Calculated properties

DFT (LDA) predicts that HfZrGe2O8 (No. 8) (pressurized to 15 GPa) has a computed min. direct gap of 4.184 eV. DFT (PBEsol) gives CoPtSi4 (No. 123) (pressurized to 12 GPa) an electron-phonon resistivity at 300 K of 12.8 μΩ·cm. DFT (LDA) predicts that KLi2P (No. 225) (remark: doubtful: it includes the strain energy of another functional's geometry) has a formation energy of -0.52 eV/atom. DFT (r2SCAN) predicts that AgInTe2 (silver indium telluride) (No. 122) has a lowest ω_opt(Γ) (< 0 if imaginary) of 29.05 cm^-1, a mean phonon thermal conductivity κph at a temperature of 300 K of 2.270 W/m·K, an in-plane (⊥ c) lattice thermal conductivity at room temperature of 2.222 W/m·K, a c-axis lattice thermal conductivity at room temperature of 2.367 W/m·K and an average lattice thermal conductivity of the isotopically pure crystal at room temperature of 2.276 W/m·K. In the lab, it shows a thermal conductivity of 1.57 W/(m K) (polycrystal, 295 K, less the electrons' part, laser flash) and a thermal conductivity of 1.55 W/(m K) (chalcopyrite). DFT (LDA) predicts that As4O2Se3S (No. 1) (remark: doubtful: it includes the strain energy of another functional's geometry) has a formation energy of -0.48 eV/atom. PET-OMat-S (machine-learned potential) predicts that Sr4Zn2SbAsBi2 (No. 8) has an elastic-constant Debye temperature TD of 200.2 K. DFT (PBEsol) predicts that Pb3WO6 (No. 12) has a transverse sound velocity vt of the polycrystalline aggregate of 1.504 km s⁻¹ and an elastic-constant Debye temperature TD of 204.0 K. PET-OMAD-S+D3(BJ) (machine-learned potential) predicts that AgZnAlTe3 (P1) has a maximum zone-centre vibrational frequency of the computational cell of 342.7 cm^-1. DFT (LDA) predicts that Hf2SiGeO8 (No. 119) has a formation energy of -3.30 eV/atom. DFT (PBEsol) gives Na2N2Cl (No. 12) a computed bandgap energy of 0.00 eV. DFT (LDA) predicts that wurtzite CdSe (P63mc) (-1.5% uniaxial strain along [11-20]) has an atomic volume of 27.4 A^3/atom. Experimentally, unstrained CdSe (P63mc) has a volume of 28.05 Å³/atom (diffraction). r2SCAN+D3(BJ) gives GaBNAs (No. 187) (under biaxial strain of -2% in the (0001) plane) an atomic volume of 15.5 A^3/atom. DFT (PBEsol) gives Be2Zn3S4Se (No. 119) a static relative permittivity of 8.5. PBEsol+D3(BJ) gives Sr2Cu2SSeF2 (P4mm) a computed bandgap energy of 1.31 eV. DFT (r2SCAN) gives NbTi3Si2Ge2 (No. 47) a formation energy of -0.44 eV/atom. PET-OMAD-S (machine-learned potential) gives Al2GeSe (I-42d) a bulk modulus B0 of 58 GPa. r2SCAN+rVV10 predicts that CoPtSe4 (No. 10) (-1.5% [010] uniaxial strain) has a lattice parameter a of 5.038 Å, a b lattice parameter of 3.567 Å, a cell parameter along the c axis of 6.329 Å, a mass density of 8.320 g/cc, a mean nearest-neighbour distance of 2.392 Å and a smallest first-neighbour distance of cobalt of 2.372 Å. DFT (r2SCAN) predicts that HfV3S3Se5 (No. 6) (remark: doubtful: it includes the strain energy of another functional's geometry) has a formation energy of -1.06 eV/atom. DFT (LDA) predicts that cubic SrF2 (Fm-3m) has an atomic volume of 15.2 A^3/atom. When it is measured, the volume is 16.26 Å³/atom (diffraction). hybrid DFT (HSE06) gives MgVO3 (No. 63) (-1% [001] uniaxial strain) a magnetic moment per atom of 0.20 μB/atom. hybrid DFT (HSE06) predicts that Zn6TeS4Se (No. 8) has a computed min. direct gap of 2.868 eV. HSEsol predicts that Mo2Ru (No. 139) (at the lattice parameters of Ta2Ru) has an average DOS within approximately ±0.2 eV of the Fermi level of 0.894 states/eV per atom and a mean Fermi velocity ⟨vF⟩ of 5.049 10⁵ m/s. SevenNet-l3i5 (machine-learned potential) predicts that Pb2CuS3 (Immm) has a lowest ω_opt(Γ) (< 0 if imaginary) of -60.62 cm^-1. DFT (LDA) gives ScGa2AlN4 (No. 156) (under biaxial strain of -1.5% in the (0001) plane) an E_strain of 6.296 meV/atom and a mean in-plane normal stress in the tension-positive convention of -5.798 GPa.